{"compound": "Sr3PbS4", "space_group": "P4/mmm", "method": "LDA", "volume [Å3/atom]": 25.6}
{"compound": "stannite SnZnAg2S4", "method": "vdW-DF3-opt1", "volume [Å3/atom]": 22.5}
{"compound": "Pb6CdSe7", "space_group": "I4/mmm", "method": "GFN1-xTB (tight binding)", "volume [Å3/atom]": 26.1}
{"compound": "barium gallium tantalum oxide Ba2GaTaO6", "space_group": "Fm-3m", "method": "r²SCAN+D3(BJ)", "volume [Å3/atom]": 13.0}
{"compound": "pyrochlore Ti2Lu2O7", "system": "at 6 GPa", "method": "r2SCAN", "volume [Å3/atom]": 11.1}
{"compound": "In2CuAgSe2Te2", "space_group": "C2", "method": "HSE06", "volume [Å3/atom]": 29.4}
{"compound": "Pt3S2O2Te2", "space_group": "Cm", "method": "r2SCAN", "volume [Å3/atom]": 18.0}
{"compound": "Mg2Cd3S3Se2", "space_group": "R3m", "method": "LDA", "volume [Å3/atom]": 24.9}
{"compound": "MgSc3Ru2 intermetallic", "space_group": "P4/mmm", "method": "PBEsol", "volume [Å3/atom]": 18.4}
{"compound": "rock-salt SnTe", "system": "+2% uniaxial strain along [110]", "experimental value": "unstrained SnTe (Fm-3m): volume = 31.45 Å³/atom (diffraction)", "method": "HSE06", "volume [Å3/atom]": 33.1}
{"compound": "GeSiO4", "space_group": "Cmmm", "system": "-1% biaxial strain in the (001) plane", "method": "PBEsol", "volume [Å3/atom]": 8.5}
{"compound": "Mo", "space_group": "Pm-3n", "experimental value": "Mo (Im-3m): volume = 15.58 Å³/atom (diffraction)", "method": "PBEsol", "volume [Å3/atom]": 15.6}
{"compound": "titanium selenide Ti2Se3", "space_group": "R-3c", "method": "r2SCAN", "volume [Å3/atom]": 20.7}
{"compound": "strontium tin zinc antimonide SrSnZnSb2", "space_group": "Cmc2_1", "method": "vdW-DF3-opt2", "volume [Å3/atom]": 29.0}
{"compound": "platinum fluoride PtF3", "space_group": "R-3c", "method": "HSEsol", "remark": "doubtful: it relaxed to a cell whose proportions differ from the given one's by over 8%", "volume [Å3/atom]": 14.9}
{"compound": "Mg2SeTe", "space_group": "I-42d", "method": "r²SCAN+D3(BJ)+SOC", "volume [Å3/atom]": 29.3}
{"compound": "Cs3ClI2", "space_group": "P-3m1", "method": "TM", "volume [Å3/atom]": 50.9}
{"compound": "lithium silver chloride Li4AgCl5", "space_group": "R-3m", "method": "PBEsol", "volume [Å3/atom]": 17.1}
{"compound": "InN", "space_group": "P-6m2", "experimental value": "InN (P63mc): volume = 15.39 Å³/atom (diffraction)", "method": "OFR2", "volume [Å3/atom]": 13.1}
{"compound": "YNaSeTe", "space_group": "I2_12_12_1", "system": "-1.6% biaxial strain in the (001) plane", "method": "PET-MAD-S 1.6 (machine-learned potential)", "volume [Å3/atom]": 33.5}
{"compound": "NbTa2 intermetallic", "space_group": "Fd-3m", "method": "r2SCAN", "volume [Å3/atom]": 18.8}
{"compound": "tin sulfide SnS2", "space_group": "I4/mcm", "method": "SCAN+rVV10", "volume [Å3/atom]": 22.4}
{"compound": "cadmium mercury selenide Cd2HgSe3", "space_group": "Cc", "method": "optPBE-vdW", "volume [Å3/atom]": 30.5}
{"compound": "Ru2Ti2C3N", "space_group": "Cmmm", "method": "HSE06", "volume [Å3/atom]": 9.9}